First-principles data

almandine (Fe3Al2Si3O12)
functional: vdW-DF3-opt2
volume: 9.6 Å³/atom
measured: volume = 9.54 Å³/atom (100 K, diffraction)